Q: What does hybrid DFT (HSE06) give for cubic PbO (Fm-3m)?
A: The volume is 18 Å³ per atom.
In the lab, PbO (P4/nmm) shows a volume of 19.64 Å³/atom (diffraction).

Q: What does r²SCAN+rVV10 give for hexagonal Sr3Cu2Si4 (P-62m)?
A: The volume is 22 Å³ per atom.

Q: What does r²SCAN+rVV10 give for orthorhombic Zr2I3Br (Pmn2_1)?
A: The volume is 31 Å³ per atom.

Q: What does DFT (r2SCAN) give for trigonal BaInBi (P3m1)?
A: The volume is 38 Å³ per atom.

Task: estimate the DFT-PBEsol result for tetragonal RbNaNb2O6 (P4mm).
Answer: volume 13 Å³ per atom

Task: estimate the r²SCAN+rVV10 result for rhombohedral Tl3SbS3 (R3m) (NSP calculation).
Answer: volume 28 Å³ per atom

Task: estimate the DFT (r2SCAN) result for trigonal Mg3NiPt2Sn3 (P3m1).
Answer: volume 20 Å³ per atom

Q: What does DFT (r2SCAN) give for orthorhombic Rb3In3Te4I4 (P222)?
A: The volume is 43 Å³ per atom.

Q: What does DFT (r2SCAN) give for tetragonal ScIrSn4 (I4/mcm)?
A: The volume is 23 Å³ per atom.

Q: What does DFT (r2SCAN) give for rhombohedral LiNiSb (R-3m)?
A: The volume is 18 Å³ per atom.

Q: What does r²SCAN+rVV10 give for alpha-MoSi2?
A: The volume is 13 Å³ per atom.
As measured, it has a volume of 13.42 Å³/atom (diffraction).

Task: estimate the r²SCAN+rVV10 result for rhombohedral MgTiCl6 (R3).
Answer: volume 24 Å³ per atom

Q: What does r²SCAN+rVV10 give for cubic RbTl3I4 (Pm-3m)?
A: The volume is 44 Å³ per atom.

Q: What does r²SCAN+rVV10 give for orthorhombic TlInI2 (Amm2)?
A: The volume is 38 Å³ per atom.

Task: estimate the HSE06+D3 result for cubic PtSbAs (P2_13).
Answer: volume 19 Å³ per atom

Task: estimate the r²SCAN+rVV10 result for monoclinic Bi2BrF7 (Cm).
Answer: volume 15 Å³ per atom